{"formula": "hcp Sr", "sg": "No. 194", "lab value": "Sr (Fm-3m): shear modulus = 6.08 GPa, Young's modulus = 15.7 GPa, transverse speed of sound = 1.45 km/s; Sr (fcc, Fm-3m): Poisson's ratio = 0.28 (polycrystal); Sr (α (Cu type, fcc), Fm-3m): longitudinal speed of sound = 2780 m/s", "xc": "PET-OMAD-S (machine-learned potential)", "Voigt–Reuss–Hill shear modulus [GPa]": 6.19, "modulus of elasticity (Hill average) [GPa]": 15.79, "E − E_fcc [meV atom⁻¹]": 5.77, "Poisson's ratio (Hill)": 0.276, "speed of sound (longitudinal, polycrystalline) [km s⁻¹]": 2.675, "polycrystalline shear wave velocity [km s⁻¹]": 1.489}
{"formula": "HfNSTi", "sg": "No. 164", "xc": "MACE-MPA-0 (machine-learned potential)", "Voigt–Reuss–Hill shear modulus [GPa]": 91.67, "modulus of elasticity (Hill average) [GPa]": 232.0, "elastic modulus C11 [GPa]": 281.3, "elastic modulus C12 [GPa]": 103.6, "elastic modulus C13 [GPa]": 113.2, "elastic modulus C33 [GPa]": 262.9}
{"formula": "TaIrSi2", "sg": "Pmc21", "xc": "PET-OMat-S (machine-learned potential)", "Voigt–Reuss–Hill shear modulus [GPa]": 45.51, "modulus of elasticity (Hill average) [GPa]": 126.5, "Poisson's ratio (Hill)": 0.390, "speed of sound (longitudinal, polycrystalline) [km s⁻¹]": 4.590, "polycrystalline shear wave velocity [km s⁻¹]": 1.947, "Debye temperature (elastic) [K]": 266.6}
{"formula": "Al3NPAs", "sg": "Imm2", "xc": "PET-MAD-S 1.6 (machine-learned potential)", "Voigt–Reuss–Hill shear modulus [GPa]": 59.95, "modulus of elasticity (Hill average) [GPa]": 150.2, "Poisson's ratio (Hill)": 0.253, "HV (empirical estimate) [GPa]": 9.053, "speed of sound (longitudinal, polycrystalline) [km s⁻¹]": 7.480, "polycrystalline shear wave velocity [km s⁻¹]": 4.303}
{"formula": "AsCdSbSn", "sg": "No. 24", "xc": "PBEsol", "Voigt–Reuss–Hill shear modulus [GPa]": 20.08, "modulus of elasticity (Hill average) [GPa]": 52.86, "Poisson's ratio (Hill)": 0.316, "speed of sound (longitudinal, polycrystalline) [km s⁻¹]": 3.613, "polycrystalline shear wave velocity [km s⁻¹]": 1.874, "Debye temperature (elastic) [K]": 198.7}
{"formula": "B3AlP3As", "sg": "Pmm2", "xc": "GFN1-xTB (tight binding)", "Voigt–Reuss–Hill shear modulus [GPa]": 75.10, "modulus of elasticity (Hill average) [GPa]": 188.2, "Poisson's ratio (Hill)": 0.253, "HV (empirical estimate) [GPa]": 11.34, "speed of sound (longitudinal, polycrystalline) [km s⁻¹]": 8.295, "polycrystalline shear wave velocity [km s⁻¹]": 4.770}
{"formula": "Br₂I₂PbTl₂", "sg": "No. 12", "xc": "PET-MAD-S 1.6 (machine-learned potential)", "Voigt–Reuss–Hill shear modulus [GPa]": 5.25, "modulus of elasticity (Hill average) [GPa]": 14.15, "maximum zone-centre vibrational frequency of the computational cell [cm⁻¹]": 121.7, "Poisson's ratio (Hill)": 0.346, "speed of sound (longitudinal, polycrystalline) [km s⁻¹]": 1.899, "polycrystalline shear wave velocity [km s⁻¹]": 0.921}
{"formula": "HfMoRhTa", "sg": "No. 99", "xc": "PET-OMat-S (machine-learned potential)", "Voigt–Reuss–Hill shear modulus [GPa]": 72.04, "modulus of elasticity (Hill average) [GPa]": 192.6, "elastic modulus C11 [GPa]": 300.8, "elastic modulus C12 [GPa]": 175.9, "elastic modulus C13 [GPa]": 118.6, "elastic modulus C33 [GPa]": 344.4}
{"formula": "CTiV", "sg": "No. 8", "xc": "PET-OMAD-S (machine-learned potential)", "Voigt–Reuss–Hill shear modulus [GPa]": 114.0, "modulus of elasticity (Hill average) [GPa]": 288.8, "Poisson's ratio (Hill)": 0.266, "speed of sound (longitudinal, polycrystalline) [km s⁻¹]": 8.210, "polycrystalline shear wave velocity [km s⁻¹]": 4.635, "Debye temperature (elastic) [K]": 678.9}
{"formula": "BaNiBr6", "sg": "R-3m", "xc": "HSE06", "Voigt–Reuss–Hill shear modulus [GPa]": 5.35, "modulus of elasticity (Hill average) [GPa]": 13.64, "elastic modulus C11 [GPa]": 8.66, "elastic modulus C12 [GPa]": 4.72, "elastic modulus C13 [GPa]": 10.46, "elastic modulus C33 [GPa]": 56.54}
{"formula": "Pb2Sb2O7", "sg": "Imma", "xc": "MACE-MPA-0 (machine-learned potential)", "Voigt–Reuss–Hill shear modulus [GPa]": 68.68, "modulus of elasticity (Hill average) [GPa]": 175.9, "Poisson's ratio (Hill)": 0.281, "speed of sound (longitudinal, polycrystalline) [km s⁻¹]": 5.301, "polycrystalline shear wave velocity [km s⁻¹]": 2.926, "Debye temperature (elastic) [K]": 398.2}
{"formula": "Sn2Si2Ge", "sg": "R3m", "xc": "PET-OMat-S (machine-learned potential)", "Voigt–Reuss–Hill shear modulus [GPa]": 33.51, "modulus of elasticity (Hill average) [GPa]": 83.11, "elastic modulus C11 [GPa]": 102.0, "elastic modulus C12 [GPa]": 31.42, "elastic modulus C13 [GPa]": 25.26, "elastic modulus C33 [GPa]": 111.8}
{"formula": "Bi₂O₆PdSr", "sg": "No. 146", "xc": "SevenNet-l3i5 (machine-learned potential)", "remark": "doubtful: the cell is unstable against strain in DFT", "Voigt–Reuss–Hill shear modulus [GPa]": 19.33, "modulus of elasticity (Hill average) [GPa]": 54.50, "elastic modulus C11 [GPa]": 141.8, "elastic modulus C12 [GPa]": 116.1, "elastic modulus C13 [GPa]": 78.87, "elastic modulus C33 [GPa]": 106.7}
{"formula": "CHfV", "sg": "No. 69", "xc": "PET-OMat-S (machine-learned potential)", "Voigt–Reuss–Hill shear modulus [GPa]": 100.2, "modulus of elasticity (Hill average) [GPa]": 258.7, "Poisson's ratio (Hill)": 0.291, "speed of sound (longitudinal, polycrystalline) [km s⁻¹]": 5.610, "polycrystalline shear wave velocity [km s⁻¹]": 3.043, "Debye temperature (elastic) [K]": 437.3}
{"formula": "Sc3AgIr2", "sg": "P-3m1", "xc": "PET-OMAD-S (machine-learned potential)", "Voigt–Reuss–Hill shear modulus [GPa]": 45.42, "modulus of elasticity (Hill average) [GPa]": 122.7, "maximum zone-centre vibrational frequency of the computational cell [cm⁻¹]": 271.1, "energy relative to the composition-weighted average of ScIr and ScAg in their Pm3̄m forms [meV atom⁻¹]": -10.40, "Poisson's ratio (Hill)": 0.351, "speed of sound (longitudinal, polycrystalline) [km s⁻¹]": 4.405}
{"formula": "Mg₆O₇Zn", "sg": "No. 166", "xc": "rigid-ion Morse (force field)", "Voigt–Reuss–Hill shear modulus [GPa]": 102.4, "modulus of elasticity (Hill average) [GPa]": 256.2, "elastic modulus C11 [GPa]": 310.3, "elastic modulus C12 [GPa]": 104.0, "elastic modulus C13 [GPa]": 99.53, "elastic modulus C33 [GPa]": 314.8}
{"formula": "ordered Mg₀.₇₅Hg₀.₂₅S", "sg": "No. 65", "xc": "PET-OMat-S (machine-learned potential)", "Voigt–Reuss–Hill shear modulus [GPa]": 25.15, "modulus of elasticity (Hill average) [GPa]": 67.66, "Poisson's ratio (Hill)": 0.345, "speed of sound (longitudinal, polycrystalline) [km s⁻¹]": 4.922, "polycrystalline shear wave velocity [km s⁻¹]": 2.393, "Debye temperature (elastic) [K]": 300.1}
{"formula": "BaCa₂P₂", "sg": "No. 164", "xc": "PBEsol", "Voigt–Reuss–Hill shear modulus [GPa]": 23.32, "modulus of elasticity (Hill average) [GPa]": 59.18, "elastic modulus C11 [GPa]": 74.17, "elastic modulus C12 [GPa]": 34.55, "elastic modulus C13 [GPa]": 29.48}
{"formula": "Ag₂CoNi₃", "sg": "No. 10", "xc": "MACE-MPA-0 (machine-learned potential)", "Voigt–Reuss–Hill shear modulus [GPa]": 50.26, "modulus of elasticity (Hill average) [GPa]": 133.9, "Poisson's ratio (Hill)": 0.332, "speed of sound (longitudinal, polycrystalline) [km s⁻¹]": 4.627, "polycrystalline shear wave velocity [km s⁻¹]": 2.321, "Debye temperature (elastic) [K]": 326.5}
{"formula": "Al₆As₃NP₂", "sg": "No. 156", "xc": "PET-OMat-S (machine-learned potential)", "Voigt–Reuss–Hill shear modulus [GPa]": 20.88, "modulus of elasticity (Hill average) [GPa]": 57.54, "elastic modulus C11 [GPa]": 99.53, "elastic modulus C12 [GPa]": 85.69, "elastic modulus C13 [GPa]": 41.77, "elastic modulus C33 [GPa]": 173.8}
{"formula": "Ag₄P₂Sr", "sg": "No. 166", "xc": "HISS", "Voigt–Reuss–Hill shear modulus [GPa]": 29.08, "modulus of elasticity (Hill average) [GPa]": 76.75, "elastic modulus C11 [GPa]": 135.3, "elastic modulus C12 [GPa]": 65.43, "elastic modulus C13 [GPa]": 37.00, "elastic modulus C33 [GPa]": 103.3}
{"formula": "Au2CuSn", "sg": "R3m", "xc": "PET-OMAD-S (machine-learned potential)", "Voigt–Reuss–Hill shear modulus [GPa]": 10.16, "modulus of elasticity (Hill average) [GPa]": 29.49, "elastic modulus C11 [GPa]": 132.2, "elastic modulus C12 [GPa]": 102.3, "elastic modulus C13 [GPa]": 85.06, "elastic modulus C33 [GPa]": 107.5}
{"formula": "AlIrOsTi", "sg": "No. 216", "xc": "PET-OMAD-S+D3(BJ) (machine-learned potential)", "Voigt–Reuss–Hill shear modulus [GPa]": 140.4, "modulus of elasticity (Hill average) [GPa]": 355.3, "elastic modulus C11 [GPa]": 418.2, "elastic modulus C12 [GPa]": 168.5, "elastic modulus C44 [GPa]": 151.9, "Poisson's ratio (Hill)": 0.265}
{"formula": "At₂Cs₂ORb₂", "sg": "No. 139", "xc": "PBEsol", "Voigt–Reuss–Hill shear modulus [GPa]": 4.04, "modulus of elasticity (Hill average) [GPa]": 10.79, "elastic modulus C11 [GPa]": 23.28, "elastic modulus C12 [GPa]": 7.24, "elastic modulus C13 [GPa]": 4.46}